## ordered Si₀.₅Ge₀.₅ in P3̄m1, trigonal
PBEsol results
calculated energy gap between occupied and unoccupied states: 0.000 eV

## ordered W₀.₅Mo₀.₅Al₅ in P312, trigonal, Si replacing Al (Si_Al) (site 4 of 5), site fraction 1/30
PBE results
cell parameter a: 4.905 angstrom
lattice parameter c: 8.870 angstrom
mean dopant-site bond length (CN = 12): 2.786 angstrom
relative variation of the volume per atom: -0.454 %

## ordered FeGe₀.₅Si₀.₅ in P2₁, monoclinic
PET-OMat-S (machine-learned potential) results
formation energy from the elements: -0.27 eV/atom

## rock salt scandium(III) nitride (001) surface in Fm3̄m, cubic, 9.0 Å thick
LDA results
calculated bandgap: 0.00 eV
experiment: bulk ScN (Fm-3m): band gap = 0.9 eV

## LaBiO₃ in R3c, rhombohedral, Sn replacing Bi (Sn_Bi), site fraction 1/6
PBE results
calculated energy gap between occupied and unoccupied states: 0.113 eV

## TiMoC in P3m1
PBE results
average DOS within approximately ±0.2 eV of the Fermi level: 0.625 states/eV per atom
average electron speed at the Fermi level: 1.983 10⁵ m/s
elastic stiffness coefficient c11: 396.2 GPa
elastic stiffness coefficient c12: 148.5 GPa
elastic stiffness coefficient c13: 113.4 GPa
elastic stiffness coefficient c33: 394.9 GPa

## SrHfTe₆ in Amm2, orthorhombic
PBE+D3(BJ) results
cell parameter a: 4.288 angstrom
b: 4.295 angstrom
lattice parameter c: 25.25 angstrom
ρ: 7.368 g/cm³
average distance from each atom to its closest neighbor: 3.057 angstrom
average interlayer distance d: 12.62 angstrom

## ordered Ta₀.₂₅Nb₀.₇₅C in P6̄m2, hexagonal, neutral B in an interstitial position (Bᵢ), relative to the pure elements, supercell of 32 atoms
PBE results
remark: doubtful: it includes the strain energy of another functional's geometry
defect formation energy: 2.34 eV

## Hf2ZrCN2 in P-3m1, (10-10) surface, 11.2 Å film
PBE results
workfunction: 3.71 eV

## rutile tin(IV) oxide (001) surface, 4.9 Å thick
HSE06 results
calculated lowest direct band-gap energy E_dir: 2.089 eV
experiment: SnO2 (P42/mnm): band gap = 3.6 eV (n-type)

## ordered Cd₀.₅Hg₀.₅Te (112̄0) surface in R3m, rhombohedral, 4.6 Å thick
PBE+D3(BJ) results
ionization potential (IP): 5.12 eV

## AgCuS (copper silver sulfide) in Cmcm, orthorhombic, (100)-oriented surface, 7.8 Å thick
LDA results
calculated bandgap: 1.45 eV
experiment: bulk AgCuS (room-temperature orthorhombic (beta), Cmc21): band gap = 0.9 eV (optical diffuse reflectance)